{"formula": "Ba₂SeS₂", "sg": "C2/m, No. 12", "xc": "r2SCAN", "lowest optical phonon at the zone centre (negative if imaginary) [cm⁻¹]": 21.02, "mean electronic relative permittivity": 5.570, "long-wavelength refractive index (mean over directions)": 2.360}
{"formula": "Ba₂CaO₃", "sg": "C2/c, No. 15", "case": "+2.4% shear deformation between [001] and [010]", "xc": "r2SCAN", "theoretical smallest direct gap [eV]": 3.721}
{"formula": "Ti₂WPd₃Ge₃", "sg": "Amm2, No. 38", "xc": "HSE03", "theoretical band gap [eV]": 0.00}
{"formula": "VNb₂CN₂", "sg": "I4/mmm, No. 139", "xc": "MACE-MPA-0 (machine-learned potential)", "elastic constant C44 [GPa]": 53.38, "Poisson's ratio (Hill average)": 0.352, "longitudinal speed of sound in a polycrystal [km/s]": 7.636, "transverse speed of sound in a polycrystal [km/s]": 3.645, "elastic Debye temperature [K]": 555.1}
{"formula": "SrZrGe2O7", "sg": "C2", "xc": "r2SCAN", "theoretical band gap [eV]": 4.67}
{"formula": "Zn₄VPN₆", "sg": "Cm, No. 8", "xc": "HSE06", "theoretical smallest direct gap [eV]": 2.855}
{"formula": "Mg2Pd2Al", "sg": "Immm", "case": "+1.5% uniaxial strain along [001]", "xc": "HSEsol", "density of states within about 0.2 eV of the Fermi level [states/eV per atom]": 0.324}
{"formula": "Ru₂Co₂Ni", "sg": "P2/m, No. 10", "case": "(001)-plane biaxial strain: -3%", "xc": "CHGNet 0.3.0 (machine-learned potential)", "volume [Å³ per atom]": 11.9}
{"formula": "Sr₂AlTaO₆", "sg": "I4/m, No. 87", "xc": "LDA+U", "remark": "doubtful", "hole mass (harmonic mean over directions) [m_e]": 1.147}
{"formula": "YIn3", "sg": "I4/mmm", "xc": "r2SCAN", "resistivity from phonons at 300 K (in the basal plane) [μΩ cm]": 21.89, "resistivity from phonons at 300 K (along c) [μΩ cm]": 19.04, "electron-phonon coupling constant λ": 0.611, "electrons' mean free path at 300 K [nm]": 5.936, "observed": "YIn3 (Pm-3m): resistivity 8 μΩ cm (single crystal, 295 K, four-wire resistance)"}
{"formula": "GaAlPSb", "sg": "Pmm2, No. 25", "xc": "HSE06", "mean electron effective mass [electron masses]": 0.17}
{"formula": "CsAu₃Se₂", "sg": "P-3m1, No. 164", "xc": "rMS-RPBEl", "formation energy [eV per atom]": -0.47}